Computed values

Calculations on AgAm2Cl8 (space group C2/m) with HSE06 hybrid DFT yield a calculated Eg (direct) of 1.09 eV.
With HSE06 hybrid DFT, we obtain for KZnScS3 (space group Cmcm) a calculated Eg (direct) of 3.26 eV and a calculated E_gap with SO coupling of 3.16 eV.
Calculations on Fr2RbFeF6 (space group Fm-3m) with HSE06 hybrid DFT yield a calculated Eg (direct) of 6.38 eV and a calculated E_gap with SO coupling of 5.26 eV.
In the lab, Tl3TaS4 (I-43m) shows an optical gap of 2.6 eV (optical transmittance edge) and a band gap of 2.7 eV (optical absorption edge). Calculations on Tl3TaS4 (space group I-43m) with HSE06 hybrid DFT yield a calculated Eg (direct) of 3.27 eV, a calculated E_gap with SO coupling of 2.68 eV and a calculated lowest direct bandgap including spin-orbit interaction of 2.93 eV.